DFT results

compound, symmetry, case, method, remark, result, lab value
tetragonal Zn4PtPd3, I4/mmm, spin-orbit: if heavy, "Ziman's formula (on r2SCAN's electron-phonon coupling, with PBEsol's spin-orbit correction)", -, r2SCAN phonon-limited temperature coefficient of resistivity α at 300 K with any correction for spin-orbit coupling 0.351 % per K, -
rhombohedral Pd3Ba2O8, R-3m, -, r²SCAN, -, magnetization M 0.0 μ_B/atom, -
VF2, P42/mnm, -, r²SCAN, -, E_f -3.0 eV/atom, -
β-GaSe, P6_3/mmc, -, "r2SCAN with independent particles and HSE06's gap, at long wavelengths", -, static birefringence Δn (IPA) 0.020; static refractive index in the independent-particle approximation 2.70, "GaSe (phase not stated): size of the birefringence = 0.376 (at 10600 nm), refractive index = 2.75 (single crystal, at 1547 nm)"
rutile GeO2, P4_2/mnm, temperature: 300, Boltzmann equation in the hybrid HSE06, -, "κl,avg (HSE06, T = 300 K) 46.5 W m-1 K-1; smallest principal value of the HSE06 BTE lattice thermal conductivity tensor at 300 K 38.29 W m-1 K-1; ratio of κL along the most conductive direction to that along the least conductive at 300 K (Boltzmann transport, HSE06) 1.64; mean relative phonon linewidth at 300 K (BTE, HSE06) 0.89 %; relative weight of the Wigner coherence term in κ_lat at 300 K (BTE with the HSE06 hybrid functional) 0.55 %", "GeO2 (P42/mnm): thermal conductivity = 52.9 W/(m K) (film, 1100 nm, along c, 300 K, time-domain thermoreflectance)"
monoclinic WTiO4, C2/m, (31-1) surface, r2SCAN+rVV10, -, workfunction 4.5 eV, -
FrPbAt3, R-3c, (11-20) surface, r2SCAN+rVV10, -, surface energy γ 0.2 J/m^2, -
TeSeO4, Ima2, -, HSE, -, electronic contribution to the dielectric constant 3.94; lowest zone-center optical phonon frequency 35 cm⁻¹; maximum phonon frequency ω_max at Γ (with NAC) 880 cm⁻¹, -
rock salt LiH, -, -, HSE, -, valence band complexity factor Nv*K* from HSE06 14.5; smallest principal hole effective mass (HSE06) 0.46 mₑ; maximum effective mass of holes over all directions with the HSE06 hybrid functional 0.46 mₑ; assured hole Fermi surface complexity factor (HSE06) 14.5; assured DOS mass md* for holes from HSE06 2.70 mₑ, -
cubic Sn2Ag3Ge3P6, I-43m, (211) surface, r2SCAN+rVV10, may be polar, surface energy γ 1.0 J/m^2, -
Ge3P5, C2/m, (10-1) surface, r²SCAN, -, surface energy γ 0.1 J/m^2, -
hexagonal ScS, P6_3/mmc, -, r²SCAN, -, calculated density 3.60 g/cm3; energy above the lowest-energy combination of other phases -46 meV/atom; cohesive energy Ec 5.61 eV/atom; total DOS at the Fermi energy 0.39 per eV per atom, ScS (Fm-3m): density = 3.66 g/cm³ (x-ray)
tetragonal Ga2ZnIr, P4_2nm, -, r²SCAN, -, atomic volume 18 A^3/atom, -
osarsite (OsAsS), P21/c, (010) surface, r²SCAN, -, surface energy γ 1.5 J/m^2, -
orthorhombic Pd2B, Pbcn, -, r²SCAN, -, magnetization M 0.0 μ_B/atom, -
orthorhombic AlGa2N3, Imm2, (010) surface, r²SCAN, -, surface energy γ 2.0 J/m^2, -
cubic ZnLu2S4, Fd-3m, -, r²SCAN, -, clamped-ion permittivity ε∞ computed with the r2SCAN functional 5.99, -
NaBiTeO6, P312, -, HSE, -, calculated energy gap 2.9 eV, -
rhombohedral IrRu3Sn6LaTe6, R-3, -, DD-RSH-CAM with spin-orbit coupling, -, calculated DD-RSH-CAM minimum direct gap minus fundamental gap 0.52 eV, -
cubic ordered Hg0.5Cd0.5In2Se4, F-43m, "temperature: 600, bands: hse06, carriers: holes, doping: 19", "AMSET without the carriers' screening of phonons (r2SCAN's bands fitted to HSE06's, with spin-orbit coupling)", -, "thermoelectric power from AMSET for 10¹⁹ holes/cm³ at 600 K 526 uV/K; AMSET-calculated p-type power factor maximized over carrier concentration at 600 K 7.8 μW/(cm K²); doping-optimised p-type AMSET power factor along the most favourable axis at 600 K 7.8 μW/(cm K²); best-to-worst-axis S²σ ratio at 600 K from AMSET, at the hole concentration that maximises the best-axis S²σ 1.0; peak p-type ZT at 600 K with an assumed lattice thermal conductivity 0.42", -
rhombohedral Ga3Mg14La2, R-3m, -, r²SCAN, -, magnetization M 0.0 μ_B/atom, -
spinel Ni3O4, -, -, r²SCAN, -, atomic volume 10 A^3/atom, -
orthorhombic ordered BeGe0.5Si0.5N2, Pmn2_1, temperature: 300, r²SCAN, -, "r2SCAN-BTE phonon thermal conductivity at 300 K, maximised over all directions 91.41 W m-1 K-1; isotropic average of the lattice thermal conductivity tensor at 300 K without isotopic disorder (phonon Boltzmann equation, r2SCAN meta-GGA) 93.80 W m-1 K-1; relative weight of four-phonon processes in the scattering of heat-conducting phonons at 300 K (r2SCAN Boltzmann transport) 1.2 %; MFP below which phonons contribute 50% of κ_lat at 300 K (r²SCAN, BTE) 265.6 nm; a-axis lattice thermal conductivity at 300 K (r2SCAN, phonon BTE) 91.41 W m-1 K-1; BTE-calculated b-direction phonon thermal conductivity κph at 300 K in r2SCAN 68.15 W m-1 K-1", -
johachidolite (AlCaB3O7), -, -, r²SCAN, -, clamped-ion permittivity ε∞ computed with the r2SCAN functional 3.00, -
Pb3Sb4O9, R3, -, HSE, -, calculated energy gap 3.5 eV, -
tetragonal Zn3Cu2O5, I-4m2, temperature: 300, HSE, -, "relative contribution of four-phonon processes to the scattering of heat-carrying modes at 300 K, from the Boltzmann transport equation with HSE06 8.6 %; mean free path above which phonons carry half of the heat at 300 K (Boltzmann transport, HSE06) 41.7 nm; HSE06 gain in phonon thermal conductivity at 300 K on removing isotope scattering 6.2 %", -
tetragonal Mn2La2KO7, I4/mmm, -, r²SCAN, -, E_f -2.8 eV/atom, -
tetragonal ordered Ge0.5Si0.5O2, I-4, -, r²SCAN, -, static dielectric constant ε0 4, -
KV3Si2O9, P63/mmc, -, r2SCAN+U, -, K0 117 GPa, -
ScTi3N3, Cm, -, r²SCAN, -, magnetization M 0.0 μ_B/atom, -
tetragonal SiO2, P4_2/n, -, r²SCAN, -, atomic volume 10 A^3/atom, SiO2 (P3121): volume = 12.62 Å³/atom (diffraction)
monoclinic KSbS2, Cc, -, r2SCAN+rVV10, -, calculated energy gap 2.0 eV, "KSbS2 (C2/c): band gap = 1.67 eV (polycrystal, 300 K, database entry flagged as not calculated)"